First-principles data

Compound; Space group; System; Method; Remark; Result; measured
Pb4 S2 Se1 Sn2 Te3; C2; -; r2SCAN; -; "density 7.154 g/cc; average nearest-neighbor distance ⟨dNN⟩ 2.968 Å; lattice parameter a 7.636 Å; cell parameter along the b axis 13.46 Å; lattice parameter c 7.645 Å; β (conventional cell) 109.9 deg"; -
Al2 Pd1 Ru1; Fm-3m; same cell size and shape as Hf2RuPd; HSE06; without LO-TO splitting; highest-frequency Γ mode without LO–TO splitting 175 cm-1; -
Cd2 Hg1 Mg1 S4; I-42m; -; HSE06; -; theoretical direct gap Eg,dir 2.201 eV; -
BeO; P42/mnm; +2% uniaxial strain along [110]; r2SCAN; -; atomic volume 7.2 Å3/atom; unstrained BeO (P42/mnm): volume = 6.97 Å³/atom (diffraction)
Lu1 S1 Te3 Tl2 Y1; Pm; -; WC; -; formation enthalpy -1.17 eV per atom; -
ordered Ge0.1Si0.9; R3m; -; PET-OMat-S (machine-learned potential); -; lowest Γ-point phonon frequency excluding acoustic modes (imaginary reported as negative) 71.62 cm-1; -
As4 Cd1 Ge2 Mg1; I-4; uniaxial strain ε = +2% along [100]; r2SCAN; -; lowest Γ-point phonon frequency excluding acoustic modes (imaginary reported as negative) 59.21 cm-1; -
PdSnS2; R-3m; -; HSE06; -; lowest Γ-point phonon frequency excluding acoustic modes (imaginary reported as negative) 96.71 cm-1; -
Ca3 Cd1 Ru2 Zn6; R3m; -; r2SCAN; -; "DOS near EF (about ±0.4 eV) 0.401 states/eV per atom; highest zone-center phonon frequency of the computed cell 233.6 cm-1; excess enthalpy over a mechanical mixture of R-3m Ca2RuZn3 and R-3m Cd2RuZn3 -31.41 meV per atom"; -
F5 In1 Zr1; Imm2; -; HSE06; -; theoretical direct gap Eg,dir 4.828 eV; -
As1 Ga1 In5 N5; P3m1; -; MACE-MPA-0 (machine-learned potential); -; formation enthalpy 0.05 eV per atom; -
Cu1 Ta3; Pm-3n; -; LDA; without LO-TO splitting; highest-frequency Γ mode without LO–TO splitting 250 cm-1; -
ordered Zr0.5Ti0.5Si; P21/m; -; r²SCAN+SOC; -; DOS near EF (about ±0.2 eV) 0.271 states/eV per atom; -
Hg2 I2 P1; P-1; -; LDA; -; formation enthalpy -0.36 eV per atom; -
CuSnSb; Pmn21; -; r2SCAN; -; electrical resistivity at 300 K 18.6 uOhm cm; -
Br6 Na1 Rb2 Rh1; P-3m1; -; PBEsol; -; "mean electronic dielectric constant ε∞ 3.413; zero-frequency electronic refractive index (directional average) 1.847"; -
I1 O6 Rh1 Sr1; P312; -; r²SCAN+rVV10; -; formation enthalpy -1.40 eV per atom; -
CdIn2GeN4; I-42m; -; PET-OMat-S (machine-learned potential); -; atomic volume 14.8 Å3/atom; -
As2 Ga2 Nb1 Ti1; P4mm; -; LDA; -; formation enthalpy -0.53 eV per atom; -
Br2 Cl1 In1 Mg1; P4/mmm; uniaxial strain ε = +2% along [110]; HSE06; -; strain averaged over the two transverse directions -0.515 %; -
In3 Sb1 Te6 Y2; Cm; -; r2SCAN; doubtful; "mean electronic dielectric constant ε∞ 12.26; zero-frequency electronic refractive index (directional average) 3.501"; -
argutite (germania); -; shear strain of +1.5% between the [001] and [110] directions; r2SCAN; -; "average nearest-neighbor distance ⟨dNN⟩ 1.872 Å; smallest first-neighbour distance of germanium 1.866 Å; d_max from Ge to its first coordination shell 1.909 Å"; -
Na2PbHgCl6; R3; +0.75% uniaxial strain along [1-100]; HSE06; -; theoretical band gap Eg 3.36 eV; -
Nb1 Ni2; Immm; -; TM; -; atomic volume 12.7 Å3/atom; -
Cu1 Ge2 La1 Zn1; I-4m2; -; SevenNet-l3i5 (machine-learned potential); -; atomic volume 19.2 Å3/atom; -
I3 In2 Na1; Immm; -4.5% (010) biaxial strain; r2SCAN; without LO-TO splitting; highest-frequency Γ mode without LO–TO splitting 169 cm-1; -
Al1 Ni1 P1; F-43m; -; r2SCAN; -; atomic volume 13.3 Å3/atom; -
Ag1 La1 Pb1 Se1 Te2; Cmcm; -; HSE06; -; theoretical band gap Eg 1.67 eV; -
Cu2 Fe1 In1 Se4; I-42m; -; HSE06; -; maximum local spin moment 3.888 μB; -
Pd1 Sr2; Fm-3m; -; PBEsol; -; formation enthalpy -0.39 eV per atom; -
Ta3 W2 Zr1; P4/mmm; [001] axis strained by +3%, remaining dimensions unchanged; EAM (force field); without LO-TO splitting; highest-frequency Γ mode without LO–TO splitting 171 cm-1; -
MgZn2SSe2; Cmc21; -; SCAN; doubtful: it includes the strain energy of another functional's geometry; formation enthalpy -1.06 eV per atom; -